Y2Hf2N3(10-17) (space group #166) by learned potential, on a structure that it relaxed and DFT didn't => adsorption energy of CO by a learned potential, on a structure that it relaxed and DFT didn't -2.50 eV
CrTi2O5 (space group P-1), (100) surface by r2SCAN+U => adsorption energy of H on an anion 0.06 eV
LuAlO3 (space group Pnma) by r2SCAN for the defects, against the other code's G0W0 band edges => p-type doping limit above G0W0's valence-band top 1.48 eV, n-type doping limit below G0W0's conduction-band bottom 2.38 eV
Pt6Cu5In (space group #10) by r2SCAN => volume 14.1 Å³ per atom
β-Ga2Se3 (space group #9) by r2SCAN => bulk modulus 35 GPa [experiment: bulk modulus 51 GPa (powder, high-pressure X-ray diffraction)]
VBO4 (space group #82) by HSE06 => calculated band gap 4.50 eV
KCaPt6B2 (space group P6/mmm), (10-12) surface by r2SCAN+rVV10 => surface energy 1.45 J/m²
Th2Ni5Rh5(120) (space group #47) by the study of adsorption in HSE06+D4 (starting from r2SCAN's structures) => adsorption energy of O by HSE06+D4 -0.71 eV, adsorption energy of N by HSE06+D4 -1.07 eV, adsorption energy of N less that of O by HSE06+D4 -0.36 eV
CaCo2P2 (space group #139) by r2SCAN => net magnetic moment 0.28 μB per atom
Pt2ZnAl (space group Fm-3m) by r2SCAN => density 14.05 g/cm³, energy above competing phases 69 meV/atom, cohesive energy 4.90 eV/atom, states at Fermi level 0.38 per eV per atom
η-Fe2C(101) by r2SCAN => adsorption energy of H by r2SCAN -0.12 eV, adsorption energy of N by r2SCAN -0.49 eV, adsorption energy of H less that of N by r2SCAN 0.371 eV
Ti3C2As (space group P63/mmc), (20-23) surface by PBEsol => surface energy 2.15 J/m²
Sr4PtO6 (space group #167) by r2SCAN => density 6.52 g/cm³, energy above competing phases -83 meV/atom, cohesive energy 5.21 eV/atom
Nd2Ni2Ag (space group #65) by r2SCAN => volume 20.9 Å³ per atom
rhombohedral perovskite BiAlO3, temperature: 300 by r2SCAN => lattice thermal conductivity along c at 300 K by the Boltzmann equation in r2SCAN 5.12 W/(m K)
TaTc(221) (space group #221) by r2SCAN => surface energy 3.52 J/m²
Ga3SiCN3 (space group #6) by r2SCAN => density 5.39 g/cm³, energy above competing phases 192 meV/atom, cohesive energy 4.83 eV/atom
Y3Mg5 (space group #65) by r2SCAN => formation energy -0.09 eV per atom
KMgSb (space group #194) by r2SCAN+rVV10 => bulk modulus 23 GPa
Sr2AgCd(001) (space group #38) by RPA, on RPBE's structures (remark: relaxed again to a volume 10% larger than its try's) => adsorption energy of CO in the RPA -0.19 eV
LaZrN2 (space group #166), neutral nitrogen vacancy by r2SCAN => change of the net moment by a vacancy 0.00 μB
Ti4MoC5 (space group R-3m), dilute Pt solute by r2SCAN => heat of solution of Pt 2.56 eV, heat of solution of Pt at saturation 3.39 eV, change of volume by one atom of Pt 16.7 Å³
La2Zn12Al5 (space group #166) by r2SCAN => formation energy -0.27 eV per atom
Cs2NaRhF6 (space group #225) by HSE06 => calculated least direct gap 4.43 eV, calculated band gap with spin-orbit coupling 4.33 eV
CaCu2Zn3(0001) (space group #191) by r2SCAN (remark: on the CaCu2 side of (0001), next to Ca and Cu) => energy of H2O's fragments side by side in r2SCAN -1.58 eV
LiInO2 (space group #141) by derived from HSE06, and from the study of self-trapping (r2SCAN, with the carrier's self-interaction removed), with any spin-orbit correction => calculated band gap, with any spin-orbit shift, less the depth of the self-trapped hole's level 2.06 eV
Sr23LuZr4O32 (space group #65) by r2SCAN => formation energy -3.15 eV per atom
Bi7GaSi8O28 (space group #5) by r2SCANh => formation energy -2.27 eV per atom
La7YCu16O32 (space group #5) by HSE06 => formation energy -1.68 eV per atom
Mg16Si8C (space group Pm), no spin by r2SCAN => density 2.20 g/cm³, cohesive energy 2.94 eV/atom, states at Fermi level 0.235 per eV per atom
AlB2-type BaGa2 by r2SCAN => elongation of the equilibrium shape 1, flatness of the equilibrium shape 1, mean surface energy of the equilibrium shape 0.67 J/m², formation energy of a 5 nm particle -0.417 eV per atom, sphericity of the equilibrium shape 0.90, share of the equilibrium shape on {0001} 2 %
Hf2Ge(110) (space group #140) by r2SCAN => surface energy 2.54 J/m²